Task: estimate the PW91 result for PdIrGe in No. 194.
Answer: volume 15.0 Å³/atom

Q: What does GGA-PBEsol give for C15 ZrMo2 in No. 227 (under biaxial strain of +1.6% in the (001) plane, other dimensions fixed)?
A: The density of states within about 0.2 eV of the Fermi level is 0.564 states/eV per atom, the energy relative to the unstrained cell is 12.31 meV/atom and the mean in-plane stress, positive in tension is 6.599 GPa.

Task: estimate the r²SCAN result for Mg2HfZrO6 in P4/mmm.
Answer: formation energy -2.75 eV/atom

Task: estimate the GLLB-SC result for CaBe2CS in No. 156 (under biaxial strain of +3.6% in the (0001) plane, other dimensions fixed).
Answer: computed smallest direct gap 3.721 eV

Task: estimate the r²SCAN result for WMo in No. 11.
Answer: density of states within about 0.2 eV of the Fermi level 0.459 states/eV per atom and mean Fermi velocity 7.959 10⁵ m/s

Q: What does GGA-PBEsol give for TaNbN in No. 129 (under uniaxial strain of -1.6% in the [110] direction)?
A: The volume is 12.8 Å³/atom.

Task: estimate the r²SCAN result for Sn3Si2C3 in No. 156 (in the Ge3Si2C3 lattice).
Answer: density of states within about 0.2 eV of the Fermi level 0.218 states/eV per atom

When Al2O3 (R-3c) is measured, the highest zone-centre phonon is 751 cm⁻¹ (corundum, ceramic, Raman backscattering).
Q: What does DFT-LDA give for alpha-Al2O3 (remark: without LO-TO splitting)?
A: The highest zone-center phonon frequency is 754 cm-1.